First-principles data

When PtCu2Zn (space group P4/mmm) is calculated with r²SCAN, the shear modulus is 72 GPa and the Young's modulus is 190 GPa.

When cubic strontium molybdate(IV) is calculated with r²SCAN, the density is 6.07 g/cm³, the cohesive energy is 5.83 eV/atom and the states at Fermi level is 0.281 per eV per atom. When it is measured, the density is 6.12 g/cm³ (perovskite, from unit-cell volume).

We ran r²SCAN on PbGeO3 (lead metagermanate) (space group R-3) and found that its shear modulus is 23 GPa and its Young's modulus is 57 GPa.

When Sc13Hf15N29 (space group Cm) is calculated with r2SCAN+rVV10, the volume is 12 Å³ per atom.

When Be2HfN2 (space group R-3m) is calculated with r²SCAN, the net magnetic moment is 0.0 μB per atom.

When KLi2Pt6Al12 (space group R-3m) is calculated with r²SCAN, the volume is 18 Å³ per atom.

When T′-praseodymium cuprate is calculated with r2SCAN+U+rVV10, the formation energy is -2.9 eV per atom.

We ran r²SCAN on HfTiO4 (hafnium titanate) (space group Pca21) and found that its bulk modulus is 154 GPa. As measured, HfTiO4 (columbite-type (alpha-PbO2), disordered cations, Pbcn) has a bulk modulus of 147 GPa (ceramic, 300 K, high-pressure x-ray diffraction).

When CeNiGe3 (112) (space group I4mm) is calculated with LDA, the surface energy is 1.1 J/m².

When Cs8As2Se7 (space group P-1) is calculated with r2SCAN+rVV10, the density is 4.17 g/cm³, the energy above competing phases is 45 meV/atom and the cohesive energy is 2.95 eV/atom.

When Hf3ZrSi2 (space group Fmm2) is calculated with r²SCAN, the mean energy of a set of vacancies is 3.53 eV.

We ran r2SCAN+rVV10 on RbNaLi6Si8O20 (space group P1) and found that its density is 2.46 g/cm³, its energy above competing phases is 77 meV/atom and its cohesive energy is 5.75 eV/atom.

We ran r2SCAN+U on Mn2Sc3AlO8 (space group P4332) and found that its largest atomic moment is 4.10 μB, its magnetisation is 0.00 T and its lead of parallel spins over the best other order is -9 meV per magnetic atom.

When LiPd2Al3 (0001) (space group P-3m1) is calculated with r²SCAN, the surface energy is 1.2 J/m².

When the (110) surface of FeTiTe (space group F-43m) (no spin) is calculated with r²SCAN, the surface energy is 1.6 J/m².

We ran GGA-PBEsol on Li4CaW3O12 (space group P2/c) and found that its density is 6.23 g/cm³ and its energy above competing phases is 19 meV/atom.

We ran r2SCAN+rVV10 on LiBaMg2MnO4(PO4)2 (space group P-3) and found that its density is 3.64 g/cm³, its energy above competing phases is 75 meV/atom and its cohesive energy is 5.28 eV/atom.

We ran r²SCAN on CuAu3Al2 (space group Pmn21) and found that its volume is 15 Å³ per atom.

When Sr6Mg2Sb2Te5 (space group P-3m1) is calculated with r2SCAN+rVV10, the bulk modulus is 38 GPa.

When Hf2In4Sn (space group P4/mbm) is calculated with GGA-PBEsol, the bulk modulus is 85 GPa.

We ran r²SCAN on BeInAl2AsTeSe3 (space group P1) and found that its volume is 25 Å³ per atom.

When Zn4Sb2Te3 (103) (space group I41/amd) is calculated with r2SCAN+rVV10, the surface energy is 0.5 J/m².

We ran r2SCAN+rVV10 on BaZrN2 (space group P4/nmm) and found that its net magnetic moment is 0.0 μB per atom.

We ran r²SCAN on Ti2AgN (space group P4/nmm) and found that its formation energy is -1.0 eV per atom.